tungsten(VI) oxide (P4/nmm), W-site Nb (Nb_W), Nb doping level: 25%
functional: r²SCAN
unit-cell parameter a: 5.398 Å
average of the 6 shortest interatomic distances from the doping site: 1.978 Å
change in cell volume per atom: 1.874 %

Mo3WS6Se2 (P3m1)
functional: PBE+D3(BJ)
unit-cell parameter a: 3.180 Å
lattice parameter c: 24.51 Å

AgPt (P-6m2), Pt-site Ni (Ni_Pt), Ni doping level: 12.5%
functional: GGA-PBE
unit-cell parameter a: 2.793 Å
lattice parameter c: 4.798 Å
average of the 12 shortest interatomic distances from the doping site: 2.816 Å
change in cell volume per atom: -1.596 %

AlGaZnO4 (Imma), Zn-site Li (Li_Zn), 1/4 substitution
functional: r²SCAN
unit-cell parameter a: 5.724 Å
b lattice parameter: 5.843 Å
lattice parameter c: 8.213 Å
average of the 4 shortest interatomic distances from the doping site: 1.968 Å
change in cell volume per atom: -0.561 %

NaLiNb2O6 (R3)
functional: GGA-PBEsol
unit-cell parameter a: 5.342 Å
lattice parameter c: 13.81 Å

cubic KTO, K-site Pb (Pb_K), Pb doping level: 12.5%
functional: r²SCAN
unit-cell parameter a: 4.003 Å
average of the 12 shortest interatomic distances from the doping site: 2.802 Å
change in cell volume per atom: 0.524 %

Al5Ta3 (Pmmm)
functional: r²SCAN
unit-cell parameter a: 3.856 Å
b lattice parameter: 4.050 Å
lattice parameter c: 8.247 Å

NbZrCN (P4/mmm)
functional: GGA-PBE
unit-cell parameter a: 3.237 Å
lattice parameter c: 4.507 Å

CdPbSe2 (R-3m)
functional: GGA-PBEsol
unit-cell parameter a: 4.156 Å
lattice parameter c: 20.26 Å

AgW4 (I4/mmm)
functional: GGA-PBEsol
unit-cell parameter a: 3.224 Å
lattice parameter c: 15.37 Å

AlGaN2 (R3m), Ga-site Zn (Zn_Ga), 1/7 substitution
functional: GGA-PBE
unit-cell parameter a: 3.160 Å
lattice parameter c: 15.59 Å
average of the 4 shortest interatomic distances from the doping site: 2.024 Å
change in cell volume per atom: 0.339 %

TiSn2Se6 (P-3m1), In substituting for Sn, 1 in 8
functional: PBE+D3(BJ)
unit-cell parameter a: 3.737 Å
lattice parameter c: 17.82 Å
average of the 6 shortest interatomic distances from the doping site: 2.726 Å
change in cell volume per atom: -0.705 %

NbTa2N3 (P-6m2), N-site S (S_N) (next to 3 Nb and 3 Ta), 1/12 substitution
functional: GGA-PBE
unit-cell parameter a: 2.989 Å
lattice parameter c: 8.782 Å
average of the 6 shortest interatomic distances from the doping site: 2.350 Å
change in cell volume per atom: 3.536 %

ZrHfBa2O6 (P4/mmm)
functional: r²SCAN
unit-cell parameter a: 4.191 Å
lattice parameter c: 8.383 Å

NiFeAs4 (R-3m), As-site Ge (Ge_As) (4-fold site), 1/16 substitution
functional: GGA-PBEsol
unit-cell parameter a: 4.087 Å
lattice parameter c: 19.35 Å
average of the 4 shortest interatomic distances from the doping site: 2.478 Å
change in cell volume per atom: -0.406 %

LuYF6 (P2/m), Y-site Hf (Hf_Y), 1/4 substitution
functional: GGA-PBEsol
remark: doubtful
unit-cell parameter a: 4.243 Å
b lattice parameter: 3.844 Å
average of the 8 shortest interatomic distances from the doping site: 2.188 Å

lead(II) iodide (P42/mnm)
functional: GGA-PBEsol
unit-cell parameter a: 7.545 Å
lattice parameter c: 4.730 Å
mass density: 5.687 g/cm³
average nearest-neighbor distance: 3.191 Å
separation of the closest pair of atoms: 3.191 Å
experiment: PbI2 (2H, P-3m1): density 6.16 g/cm³

In2PBr (Pmn21)
functional: PBE+D3(BJ)
unit-cell parameter a: 3.843 Å
b lattice parameter: 11.09 Å
lattice parameter c: 5.472 Å
mass density: 4.848 g/cm³
average nearest-neighbor distance: 2.661 Å
mean layer spacing: 11.09 Å

Co2SrAs2 (I4/mmm)
functional: GGA-PBE
unit-cell parameter a: 3.978 Å
lattice parameter c: 11.61 Å
experiment: a = 3.955 Å (single crystal, single-crystal XRD)

ZrHf3O8 (I-42m), Hf-site Si (Si_Hf) (site 2 of 2), Si doping level: 8.33%
functional: GGA-PBEsol
unit-cell parameter a: 5.025 Å
lattice parameter c: 10.24 Å
average of the 4 shortest interatomic distances from the doping site: 1.695 Å
change in cell volume per atom: -0.879 %

ZnK4P2 (R-3m)
functional: GGA-PBE
unit-cell parameter a: 5.674 Å
lattice parameter c: 26.30 Å
mass density: 1.927 g/cm³
average nearest-neighbor distance: 2.850 Å
mean nearest-neighbor distance dNN(P): 2.222 Å
experiment: a = 5.664, c = 26.101 Å (diffraction)

Zn2Mg2S3Te (Amm2)
functional: GGA-PBE
unit-cell parameter a: 4.051 Å
b lattice parameter: 8.191 Å
lattice parameter c: 11.55 Å

diamond cubic Si (Fd-3m), Sb substituting for Si, 1 in 32
functional: GGA-PBEsol
unit-cell parameter a: 5.461 Å
average of the 4 shortest interatomic distances from the doping site: 2.571 Å
change in cell volume per atom: 1.418 %

SnSiGeO6 (P1)
functional: GGA-PBEsol
unit-cell parameter a: 4.895 Å
b lattice parameter: 5.178 Å
lattice parameter c: 5.773 Å